## NbBO₄ (I4₁/amd, No. 141)
PBEsol, at 300 K with vibrations results
volume at 300 K with vibrations by PBEsol: 8.91 Å³ per atom
experimental value: volume 8.81 Å³/atom (diffraction)

## BaCaLa2O2F6 (P4mm)
PBEsol, at 300 K with vibrations results
volume at 300 K with vibrations by PBEsol: 16.25 Å³ per atom

## 9R-Si
PBEsol, at 300 K with vibrations results
volume at 300 K with vibrations by PBEsol: 20.13 Å³ per atom
experimental value: Si (Fd-3m): volume 20.02 Å³/atom (diffraction)

## YThB₅ (P2₁/c, No. 14)
PBEsol, at 300 K with vibrations results
volume at 300 K with vibrations by PBEsol: 12.77 Å³ per atom

## MnCoB₂ (Pmn2₁, No. 31)
PBEsol, at 300 K with vibrations results
volume at 300 K with vibrations by PBEsol: 7.89 Å³ per atom